With HSE06, we obtain for YHfPt4Ga2 (space group P-6m2) (remark: doubtful: it includes the strain energy of another functional's geometry) an E<sub>f</sub> of -1.19 eV/atom.
With PET-OMAD-S (machine-learned potential), we obtain for In<sub>2</sub>Ga<sub>2</sub>P<sub>2</sub>SbAs (space group P2) an E<sub>f</sub> of -0.19 eV/atom.
With HSE06+D3(BJ), we obtain for monoclinic Zr2SSeTe2 (space group Pm, monoclinic) an E<sub>f</sub> of -1.37 eV/atom.
With OFR2, we obtain for MgPt<sub>2</sub>In (space group P4/mmm) an E<sub>f</sub> of -0.70 eV/atom.
Calculations on SrMgBr<sub>2</sub> (space group R-3m) with r2SCAN+D3(BJ) (remark: doubtful: it includes the strain energy of another functional's geometry) yield an E<sub>f</sub> of -1.55 eV/atom.
Calculations on MoRhAg (space group Imm2) with r2SCAN yield an E<sub>f</sub> of 0.21 eV/atom.
With r2SCAN, we obtain for Cs2SnH6 (space group Fm-3m) an E<sub>f</sub> of -0.11 eV/atom.
Calculations on Mg2CdO3 (space group Immm) with r2SCAN yield an E<sub>f</sub> of -1.69 eV/atom.
With PBEsol, we obtain for CdAl<sub>2</sub>S<sub>4</sub> (space group I4/m) an E<sub>f</sub> of -0.90 eV/atom.
Calculations on BiRhCl<sub>6</sub> (space group C2) with PET-MAD-S 1.6+D3(BJ) (machine-learned potential) yield an E<sub>f</sub> of -1.05 eV/atom.
With PET-MAD-S 1.6 (machine-learned potential), we obtain for RaAu<sub>2</sub>Cl<sub>6</sub> (space group Immm) an E<sub>f</sub> of -1.21 eV/atom.
Calculations on LaPd<sub>4</sub>Ag<sub>2</sub> (space group I4/mmm) with mBEEF (remark: doubtful: it includes the strain energy of another functional's geometry) yield an E<sub>f</sub> of -0.47 eV/atom.
Calculations on Au4Mg3In5 (space group P-43m) with OFR2 yield an E<sub>f</sub> of -0.40 eV/atom.
Calculations on Ba2CuO2F2 (space group I4/mmm) with optB88-vdW (remark: doubtful: it includes the strain energy of another functional's geometry) yield an E<sub>f</sub> of -2.89 eV/atom.
With MS-PBEl, we obtain for A15 Nb<sub>3</sub>Te an E<sub>f</sub> of -0.26 eV/atom.
Calculations on Bi<sub>8</sub>Te<sub>3</sub>S<sub>9</sub> (space group Pm) with PET-OMAD-S+D3(BJ) (machine-learned potential) yield an E<sub>f</sub> of -0.43 eV/atom.
Calculations on Ag<sub>2</sub>HgSnS<sub>2</sub>Te<sub>2</sub> (space group Fmm2) with LDA yield an E<sub>f</sub> of -0.16 eV/atom.
With PBEsol, we obtain for Y<sub>2</sub>ScAlO<sub>6</sub> (space group R-3) an E<sub>f</sub> of -3.47 eV/atom.
With BEEF-vdW, we obtain for ZrV<sub>2</sub>S<sub>2</sub>Se<sub>4</sub> (space group C2/m) (remark: doubtful: it includes the strain energy of another functional's geometry) an E<sub>f</sub> of -0.92 eV/atom.
Calculations on Li<sub>4</sub>ZrS<sub>4</sub> (space group I-42m) with optB88-vdW yield an E<sub>f</sub> of -1.53 eV/atom.
With HSE06, we obtain for Ba<sub>2</sub>ZrTiO<sub>6</sub> (space group Fm-3m) an E<sub>f</sub> of -3.38 eV/atom.
Calculations on scheelite-type CaMoO<sub>4</sub> (space group I4<sub>1</sub>/a) with r2SCAN+D3(BJ)-ATM yield an E<sub>f</sub> of -2.78 eV/atom. As measured, it has a formation enthalpy of -1546 kJ/mol (298 K, Kubaschewski's thermochemical tables).
Calculations on CdSiF6 (space group R-3) with PBEsol yield an E<sub>f</sub> of -2.83 eV/atom.
With LDA, we obtain for Cd<sub>3</sub>ZnO<sub>4</sub> (space group Cmmm) an E<sub>f</sub> of -1.32 eV/atom.